First-principles data

PBEsol ΔSCF on r²SCAN+rVV10 geometries run on clean (-111)-oriented monoclinic ZrO2 surface, surface Zr atom (bonded to 5 O, and to 2 F of the adsorbate; 0.7 Å below the adsorbate-free surface's top heavy atom; one of 2 alike) beside reacted F2 (split into 2 × F (on Zr)), 0.75 nm⁻² coverage (remark: its lab check passed, but had no case like this; its calibration, in a metal, may not carry over; other products may be lower; less sure for a transition metal in a compound) finished: BE(Zr 3d5/2) relative to E_vac of the surface prior to adsorption (single-line experimental calibration) = 186.95 eV
ωB97M-V/SMD//B3LYP-D4 with 12 explicit outer waters run on [Sn(CH3N5)(OH)(H2O)2]+ in aqueous media, seesaw, singlet, ligand bound by 1 ring N, protonated at ring N; ligand, in any protonation state: 5-aminotetrazolate finished: net IAO charge on the outer-sphere waters = 0.27 e
r²SCAN+rVV10 run on amorphous HfO2 surface with an OH density of 6.7 nm⁻², reaction [C5H9O2]* + HfCp(NMe2)3 → NMe2* + [C5H9O2]Hf(C5H5)(NMe2)2* (HfCp(NMe2)3 = (cyclopentadienyl)tris(dimethylamido)hafnium) at a full inhibitor layer of pivalic acid (bound by tBuCOOH + OH* → C5H9O2* + H2O; 3.3 per nm²), A = 1.19 nm² per cell (remark: not checked against measurements; from a constrained structure, not a true saddle; one patch of a glass that a learned potential made) finished: energy of the transition state with respect to the separated reactants = 2.11 eV, activation barrier from the adsorbed state = 2.78 eV
HSE06-D3(BJ)//r²SCAN+rVV10 run on amorphous MoO3 with an OH density of 4.1 nm⁻², as a model of native Mo oxide, reaction O-H* + Ru(acac)3 → O-Ru(acac)2* + Hacac (Ru(acac)3 = tris(acetylacetonato)ruthenium), A = 1.46 nm² per cell (remark: not checked against measurements; one patch of a glass that a learned potential made) finished: reaction energy from the separated reactants to the separated products = -1.06 eV
LAK on r²SCAN geometries run on amorphous oxide of In and Ga in the atomic ratio 1:1, O atom (bonded to 3 In and 1 Ga at 1.82 to 2.39 Å), defect-free quenched configuration #2 (remark: such values missed their lab check; a learned potential made the glass; the sign means little, as η is near 1) finished: nuclear quadrupole coupling constant C_Q of ¹⁷O = 1.55 MHz
HISS + transition-state theory with a kT/h prefactor run on an O vacancy near the interface of amorphous Al2O3 on β-Ga2O3(-201), 1.4 Å into the amorphous Al2O3 from interface 1, total charge +1, reaction: H in the O vacancy → the vacancy + H on a nearby anion (remark: one path at one site in one model; the products have a lower arrangement; not checked against measurements) finished: log10 of the ZPE-corrected reverse rate constant in s⁻¹ at 125 °C = 2.0, log10 of the ZPE-corrected reverse rate constant in s⁻¹ at 400 °C = 6.7
RPBE run on rock-salt SnAs (space group Fm-3m) (remark: not checked against measurements; the phonons aren't converged) finished: λep = 0.614, transport electron-phonon coupling constant λtr = 0.703, logarithmically averaged phonon energy ħω_log = 11.9 meV [measured: electron–phonon coupling constant = 0.66 (single crystal, by McMillan's formula, inverted McMillan equation from Tc and calorimetric Debye temperature)]
BEEF-vdW on rev-vdW-DF2 geometries run on bare Cu2O(111) surface, ordered monolayer of the phosphonic acid C11H25O4P (R-PO(OH)2 → RPO3H* + H*, R = 11-hydroxyundecyl, H* on a surface anion), areal density 3.23 nm⁻², 1-molecule supercell (remark: not checked against measurements; a non-stoichiometric surface may be more stable; includes a rearrangement of the surface) finished: grafting energy per molecule from the vapour onto the ungrafted surface (favourable when negative) = -2.74 eV
r2SCAN run on amorphous In-Zn oxide (In:Zn = 1:1), In atom (bonded to 6 O; 2.47 Å from the defect) at interstitial H (charge -1; as a hydroxyl; nearest metals Zn at 2.3 Å, In at 2.5 Å, In at 2.6 Å, In at 2.8 Å and In at 2.8 Å) (remark: such values missed their lab check, which had only other elements; a learned potential made the glass; metals trap two of the electrons, and in HSE06 such forms are almost never as stable as charge +1; includes a lasting rearrangement of the glass; the sign means little, as η is near 1) finished: C_Q (e²qQ/h) of ¹¹⁵In = 156 MHz, ηQ = 0.93
optB88-vdW//rev-vdW-DF2 run on TiCl4_ads → TiCl3_ads + Cl_ads on aluminum-terminated Al3Ti(110) (remark: this method puts whole depositions too far uphill) finished: reaction energy relative to isolated adsorbed species, without coadsorbate interactions = 0.40 eV
transition-state theory on r²SCAN+rVV10 run on Si(100)-(2×1):H with one H per dimer atom, dimethylbis(methylcyclopentadienyl)hafnium adsorbed, surface cell area 1.18 nm², p = 10 Pa (remark: not checked against measurements; crowded by its periodic images) finished: log10 of the equilibrium fractional coverage by the intact molecule at 250 °C, ignoring reactions = -8.9
r2SCAN run on rhombohedral ordered PbZr0.5Ti0.5O3 (space group R3m), Cu dopant on a Ti site (CuTi) (remark: the spin is unsure; this charge state isn't settled) finished: Cu local moment for q = -1 (PAW sphere) = 0.99 Bohr magnetons, Cu local moment for q = -2 (PAW sphere) = 0.70 Bohr magnetons
r2SCAN run on 4H-SiC (space group P6_3mc), Ni at an interstitial site (Ni_i), lowest formation energy configuration for each q (remark: not checked against measurements) finished: relaxation volume in charge state +2 with the Fermi level at the valence band maximum = 7.8 Å³, relaxation volume of the defect with charge +2, electron chemical potential at the CBM = 8.6 Å³, sensitivity of the defect formation energy to biaxial tensile strain in the (001) plane, charge state +2, electron chemical potential at the VBM = -299 meV/%, dE^f/dε under [100] uniaxial tension, charge state +2, EF = EV = -120 meV/%
LAK on r²SCAN geometries run on amorphous In-Ga-Zn oxide (In:Ga:Zn = 4:1:1), O atom (bonded to 3 In and 1 Zn at 2.01 to 2.41 Å), defect-free, quenched sample 1 (remark: such values missed their lab check; a learned potential made the glass) finished: nuclear quadrupole coupling constant C_Q of ¹⁷O = 1.40 MHz
ωB97M-V//ωB97X-D3(BJ) run on the gas-phase dissociation MnBr(CO)5⁻ → Mn(CO)5⁻ + Br (remark: not checked against measurements; far from the other functionals; the double hybrid and the other functionals disagree) finished: D(0 K) = 1.93 eV
r²SCAN+rVV10 run on single Zr adatom on a free-standing pristine GaS monolayer, TS for passing through the sheet finished: sheet deformation energy = 4.94 eV